Calculated properties

r2SCAN+D4 run on monoclinic ordered SbSe0.5S1.5 [No. 8] (remark: doubtful: it includes the strain energy of another functional's geometry) finished: heat of formation = -0.30 eV atom⁻¹
BEEF-vdW run on monoclinic Ag2CuIn4 [No. 12] (remark: doubtful: it includes the strain energy of another functional's geometry) finished: heat of formation = 0.05 eV atom⁻¹
WC run on triclinic ordered PtSe0.75S0.25 [No. 2] (remark: doubtful: it includes the strain energy of another functional's geometry) finished: heat of formation = -0.18 eV atom⁻¹
SCAN run on RuGa2 [Fddd] (remark: doubtful: it includes the strain energy of another functional's geometry) finished: heat of formation = -0.49 eV atom⁻¹; vs experiment: formation enthalpy -123 kJ/mol (powder, high-temperature direct synthesis calorimetry)
OFR2 run on hexagonal AmCl3 [No. 176] (remark: doubtful: it includes the strain energy of another functional's geometry) finished: heat of formation = -2.21 eV atom⁻¹; vs experiment: formation enthalpy -249.2 kcal/mol (298 K)
r2SCAN+D4 run on FrCuO [Cmcm] finished: heat of formation = -1.02 eV atom⁻¹
r2SCAN+rVV10 run on monoclinic Bi2SbGaTe6 [No. 6], freestanding sheet, 1 monolayer finished: heat of formation = -0.13 eV atom⁻¹
HSE06 hybrid DFT run on CaAg2Ga [Pnma] (remark: doubtful: it includes the strain energy of another functional's geometry) finished: heat of formation = -0.31 eV atom⁻¹
MACE-MPA-0 (machine-learned potential) run on monoclinic W5Mo7 [No. 12] finished: heat of formation = 0.00 eV atom⁻¹
OFR2 run on rhombohedral Ta5Mo2 [No. 166] finished: heat of formation = -0.11 eV atom⁻¹
vdW-DF3-opt1 run on tetragonal ScRuPtSn [No. 119] (remark: doubtful: it includes the strain energy of another functional's geometry) finished: heat of formation = -0.73 eV atom⁻¹
MACE-MPA-0 (machine-learned potential) run on rhombohedral Ti2SbTe2 [No. 166] (remark: doubtful: it includes the strain energy of another functional's geometry) finished: heat of formation = -0.58 eV atom⁻¹
vdW-DF-cx run on monoclinic ordered Ta3.5Nb0.5N3 [No. 12] (remark: doubtful: it includes the strain energy of another functional's geometry) finished: heat of formation = -1.29 eV atom⁻¹
optB86b-vdW run on orthorhombic HfRhAs [No. 62] (remark: doubtful: it includes the strain energy of another functional's geometry) finished: heat of formation = -0.97 eV atom⁻¹
r2SCAN+rVV10 run on Sr2NiH5 [I4mm] finished: heat of formation = -0.54 eV atom⁻¹
SevenNet-0 (machine-learned potential) run on monoclinic MgHgZnTe3 [No. 8] finished: heat of formation = -0.52 eV atom⁻¹
r2SCAN+D4 run on orthorhombic ordered In0.375Ga0.625P [No. 42] (remark: doubtful: it includes the strain energy of another functional's geometry) finished: heat of formation = -0.44 eV atom⁻¹
DFT (PBEsol) run on orthorhombic Y3LuSc4In4O2 [No. 38] (remark: doubtful: it relaxed to a cell whose proportions differ from the given one's by over 8%) finished: heat of formation = -1.26 eV atom⁻¹
r2SCAN+rVV10 run on trigonal LiMnIrO6 [No. 149] (remark: doubtful: it includes the strain energy of another functional's geometry) finished: heat of formation = -1.28 eV atom⁻¹
AM05 run on monoclinic Zn3Hg2Se2Te3 [No. 8] (remark: doubtful: it includes the strain energy of another functional's geometry) finished: heat of formation = -0.31 eV atom⁻¹
SevenNet-l3i5 (machine-learned potential) run on Hf4TiC2N3 [Immm] finished: heat of formation = -1.48 eV atom⁻¹
HSE06 hybrid DFT run on NaBH4 [P42/nmc] finished: heat of formation = -0.35 eV atom⁻¹; vs experiment: NaBH4 (Fm-3m): formation enthalpy -183.4 kJ/mol (powder, 298.15 K, calorimetry of hydrolysis in aqueous HCl)
r2SCAN meta-GGA run on cubic ZrS2 [No. 227] finished: heat of formation = -1.80 eV atom⁻¹; vs experiment: ZrS2 (hexagonal, P-3m1): formation enthalpy -577.4 kJ/mol (298 K)
HSE06 hybrid DFT run on rhombohedral NiSnBi [No. 166] (remark: doubtful: it includes the strain energy of another functional's geometry) finished: heat of formation = -0.11 eV atom⁻¹